DFT results

Within revPBE, tetragonal Pb2CsBr5 is found to have a formation enthalpy of -1.16 eV/atom. pyrochlore Ta2Sn2O7 was studied in revPBE, where its formation enthalpy equals -2.06 eV/atom. Within r2SCAN+D4, BaN6 (P21/m, #11) is found to have a formation enthalpy of -0.28 eV/atom. Experimentally, it has a formation enthalpy of -22.3 kJ/mol (monoclinic, 298 K). Within r2SCAN+D4, rock-salt EuSe (Fm-3m) is found to have a formation enthalpy of -2.35 eV/atom. As measured, it has a formation enthalpy of -450.4 kJ/mol, or -2.334 eV/atom (298.15 K, derived from mean atomisation enthalpy, Knudsen effusion mass spectrometry). β-MoAg2O4 was studied in PBE+U, where its formation enthalpy equals -1.23 eV/atom. In experiments on it, the formation enthalpy is -840.9 kJ/mol. Within HSE06+D3, AuIn2 (Fm-3m) is found to have a formation enthalpy of -0.24 eV/atom. In the lab, it shows a formation enthalpy of -18 kcal/mol (298.15 K). scheelite-type CaMoO4 (I41/a) was studied in optB88-vdW, where its formation enthalpy equals -2.82 eV/atom. When it is measured, the formation enthalpy is -1544.6 kJ/mol (298 K). Within GGA-PBE, CsBi4Te6 (C2/m) is found to have a formation enthalpy of -0.37 eV/atom. ZrSe3 (P21/m, #11) was studied in optB86b-vdW, where its formation enthalpy equals -1.10 eV/atom. spinel Cr2CdSe4 was studied in vdW-DF3-opt2, where its formation enthalpy equals -0.52 eV/atom. Sn3Y5 (P63/mcm, #193) was studied in HSE06, corrected for spin-orbit coupling, where its formation enthalpy equals -0.88 eV/atom. In experiments on it, the formation enthalpy is -582.4 kJ/mol (calorimetry). Within r2SCANh, defect chalcopyrite Ga2HgS4 (I-4, #82) is found to have a formation enthalpy of -0.71 eV/atom. benitoite-type TiBaSi3O9 was studied in MS2, where its formation enthalpy equals -3.02 eV/atom. L10 PtFe was studied in vdW-DF2, where its formation enthalpy equals -0.20 eV/atom. Measurements on PtFe (P4/mmm) find a formation enthalpy of -45.9 kJ/mol (give or take 0.02). MnPS3 (C2/m, #12) was studied in r2SCANh, where its formation enthalpy equals -0.73 eV/atom. Cd2SnO4 (Pbam) was studied in HSE06+D3, where its formation enthalpy equals -1.43 eV/atom. Bi4Ge3O12 (I-43d) was studied in RPBE, where its formation enthalpy equals -1.34 eV/atom. RbClO3 (R3m, #160) was studied in r2SCAN0, where its formation enthalpy equals -0.76 eV/atom. As measured, it has a formation enthalpy of -392.4 kJ/mol (298 K). Ba2SmInSe5 (Cmc21) was studied in revPBE, where its formation enthalpy equals -1.60 eV/atom. tetragonal SrC2 (I4/mmm, #139) was studied in LDA, where its formation enthalpy equals 0.11 eV/atom. In experiments on SrC2 (I4/mmm), the formation enthalpy is -75 kJ/mol (tetragonal, 298.15 K). IrSe2 (Pnma, #62) was studied in vdW-DF-cx, where its formation enthalpy equals -0.32 eV/atom. Ba3P3O10Cl (Pca21) was studied in r2SCAN0, where its formation enthalpy equals -3.02 eV/atom. Within MACE-MPA-0 (a learned potential that was trained on PBE), at its own relaxed structure and not DFT's, Cu2La (P6/mmm, #191) is found to have a formation enthalpy of -0.23 eV/atom. SrN6 (Fddd, #70) was studied in PBE+D3, where its formation enthalpy equals -0.24 eV/atom. When it is measured, the formation enthalpy is 7.193 kJ/mol, or 0.01065 eV/atom (thermochemical measurement). Within r2SCAN0, Ni5Pr (P6/mmm, #191) is found to have a formation enthalpy of -0.21 eV/atom. In experiments on it, the formation enthalpy is -161 kJ/mol (298 K, uses interpolated dissolution enthalpy for Pr, aluminium solution calorimetry). Ni2B (I4/mcm) was studied in RPBE, where its formation enthalpy equals -0.27 eV/atom. When Ni2B (I4/mcm) is measured, the formation enthalpy is -63.8 kJ/mol, or -0.22 eV/atom (tetragonal, 298 K). Within revPBE, w-AlN is found to have a formation enthalpy of -1.24 eV/atom. In the lab, it shows a formation enthalpy of -76.47 kcal/mol (single crystal, 298.15 K, direct nitridation calorimetry). alpha-V2O5 (Pmmn) was studied in GGA-PBE, where its formation enthalpy equals -2.29 eV/atom. When it is measured, the formation enthalpy is -1551.3 kJ/mol (298 K). Within revPBE+D3, C15 YIr2 (Fd-3m) is found to have a formation enthalpy of -0.77 eV/atom. Measurements on it find a formation enthalpy of -178 kJ/mol (give or take 0.029, by direct-synthesis calorimetry). hexagonal ZnS was studied in GGA-PBEsol, where its formation enthalpy equals -0.82 eV/atom. Measurements on ZnS (F-43m) find a formation enthalpy of -1.0674 eV/atom (298 K, more stable of two crystalline forms). Within vdW-DF3-opt2, L12 AlZr3 is found to have a formation enthalpy of -0.31 eV/atom. Within B3LYP, pyrite-type NiS2 is found to have a formation enthalpy of -0.50 eV/atom. In experiments on it, the formation enthalpy is -140 kJ/mol (298 K).